Calculated properties

According to GGA-PBEsol, YNi2Si2 (I4/mmm) has a lattice constant a of 3.927 Å, a lattice constant c of 9.460 Å, a density of 5.975 g/cm³, a mean distance to the nearest neighbour of 2.430 Å, a shortest distance from Y to its first shell of neighbours of 3.026 Å and a longest distance from Y to its first shell of neighbours of 3.074 Å. Measurements on YNi2Si2 (I4/mmm) find a = 3.959, c = 9.55 Å (diffraction).
At the GGA-PBE level, NbCrCN (R3m) shows a magnetic moment of 0.48 μB/atom.
At the PET-OMat-S (machine-learned potential) level, ordered Sn0.2Ge0.8Te (R3m) shows a volume of 29.3 Å³/atom.
According to GGA-PBE, HfZr2TiO8 (C222) (-0.8% uniaxial strain along [001]) has a calculated band gap of 3.05 eV.
According to GGA-PBEsol, V4CN3 (Cmmm) has a volume of 8.6 Å³/atom.
At the CHGNet 0.3.0 (machine-learned potential) level, In4NAs3 (Pmm2) shows a volume of 25.5 Å³/atom.
According to GGA-PBE, Hf5CN4 (R-3m) (-2.4% biaxial strain in the (0001) plane) has a volume of 11.5 Å³/atom.
According to GGA-PBE, ordered Hf0.5Ti0.5NiSn (Pmn21) (+1.5% (100) biaxial strain) (remark: without LO-TO splitting) has a highest zone-center phonon of 244 cm-1.
At the BLYP level, ZnCoO2 (Cm) (-2% (001) biaxial strain) shows a density of states within about 0.4 eV of the Fermi level of 0.374 states/eV per atom, a spin polarisation near the Fermi level of -94.92 %, a largest spin moment on one atom of 2.564 μB, an energy relative to the unstrained cell of 4.093 meV/atom and a mean in-plane stress, positive in tension of -2.981 GPa.
At the revPBE level, SnWNi2 (Fm-3m) (using the Ni2MnSn cell parameters) shows a magnetic moment of 0.00 μB/atom.
At the GGA-PBEsol level, NiCoO3 (R-3) (-4.5% (0001) biaxial strain) (remark: doubtful) shows an energy relative to the unstrained cell of 47.51 meV/atom.
At the PET-MAD-S 1.6+D3(BJ) (machine-learned potential) level, SrPbAsBr (Pmm2) shows a lowest optical phonon at the zone centre (negative if imaginary) of -34.30 cm⁻¹.
According to GGA-PBEsol, 15R-carborundum (R3m) (uniaxial strain ε = +1% along [0001]) has a lattice constant a of 3.077 Å, a lattice constant c of 38.18 Å, a density of 3.190 g/cm³, a mean distance to the nearest neighbour of 1.888 Å, a shortest distance from Si to its first shell of neighbours of 1.887 Å and a longest distance from Si to its first shell of neighbours of 1.909 Å. Experimentally, unstrained SiC (15R, R3m) has a = 3.073, c = 37.7 Å (hexagonal axes) and a density of 3.21 g/cm³.
According to PET-MAD-S 1.6 (machine-learned potential), ordered NiSi0.25Ge0.75 (Pm) (-1% (001) biaxial strain) has a volume of 12.9 Å³/atom.
At the MEAM (force field) level, CoFe4Mn3 (C2/m) shows a volume of 11.8 Å³/atom.
According to GGA-PBE, a sheet of In6TeS2Se3 (+2.4% biaxial strain in its plane) has a calculated band gap of 1.09 eV.
At the HSEsol level, ordered Si0.5Ge0.5 (Imm2) shows a calculated band gap of 1.09 eV. When Si0.5Ge0.5 (alloy, amorphous) is measured, the optical gap is 1.43 eV (film, hydrogenated a-Si,Ge:H, about 50 at.% Ge, magnetron sputtered, Tauc plot).
At the GGA-PBEsol level, lead(II) carbonate (PbCO3) (R3m) shows a volume of 13.0 Å³/atom. In the lab, PbCO3 (Pnma) shows a volume of 13.54 Å³/atom (diffraction).
According to SevenNet-0 (machine-learned potential), Al2PBr (P4/mmm) has an elastic constant C11 of 71.19 GPa, an elastic constant C12 of 99.45 GPa, an elastic constant C13 of 70.10 GPa, an elastic constant C33 of 107.8 GPa and an elastic constant C44 of -18.70 GPa.
According to PET-MAD-S 1.6 (machine-learned potential), AlGaNSb (Pmm2) has a volume of 18.2 Å³/atom.
According to r²SCAN, beta-strontium dibromide has a Poisson's ratio (Hill average) of 0.342, a longitudinal speed of sound in a polycrystal of 3.386 km/s, a transverse speed of sound in a polycrystal of 1.658 km/s and an elastic Debye temperature of 171.4 K.
According to PET-OMAD-S (machine-learned potential), L12 Cu3Au (Pm-3m) (using the PdCu3 cell parameters) has a longitudinal speed of sound in a polycrystal of 4.647 km/s, a transverse speed of sound in a polycrystal of 2.171 km/s and an elastic Debye temperature of 316.0 K. In the lab, unstrained Cu3Au (ordered L1_2, Pm-3m) shows a Debye temperature of 285 K (calorimetric).
According to rSCAN, ordered Ge1.5Sn1.5N4 (R-3m) has an electron effective mass of 0.16 m_e.
At the GGA-PBEsol level, ScCu2InO4 (C2/m) (-1.5% biaxial strain in the (010) plane) shows an electron effective mass of 0.52 m_e.
According to GGA-PBEsol, GaAl2NAs2 (P3m1) has a density of states within about 0.2 eV of the Fermi level of 0.103 states/eV per atom.
According to DFT-LDA, ordered TaW0.5Mo0.5S4 (Pmm2) (-2% (010) biaxial strain) has a density of states within about 0.4 eV of the Fermi level of 0.405 states/eV per atom.
At the MACE-MPA-0 (machine-learned potential) level, NaLiTa2O6 (Cmmm) (remark: without LO-TO splitting) shows a highest zone-center phonon of 896 cm-1.
According to GFN1-xTB (tight binding), ordered W0.25Mo0.75Se2 (Pmm2) (-2.4% (010) biaxial strain) (remark: doubtful: it relaxed to a cell whose proportions differ from the given one's by over 8%) has a calculated band gap of 1.13 eV.
According to PBE+D3(BJ), SiSSe (P3m1) (shear strain of +2.25% between the [1-100] and [0001] directions) has a static dielectric constant of 13.6.
At the LAK level, ordered Pd2Ge0.75Si0.25 (Pmm2) shows a density of states within about 0.4 eV of the Fermi level of 0.408 states/eV per atom.
According to r²SCAN, Ti2PbSrO6 (I4mm) has a hole mass (harmonic mean over directions) of 0.993 m_e.
According to GGA-PBEsol, C15 Al2Sc (+4.5% (001) biaxial strain) has a density of states within about 0.2 eV of the Fermi level of 0.635 states/eV per atom, an energy relative to the unstrained cell of 44.24 meV/atom and a mean in-plane stress, positive in tension of 8.026 GPa.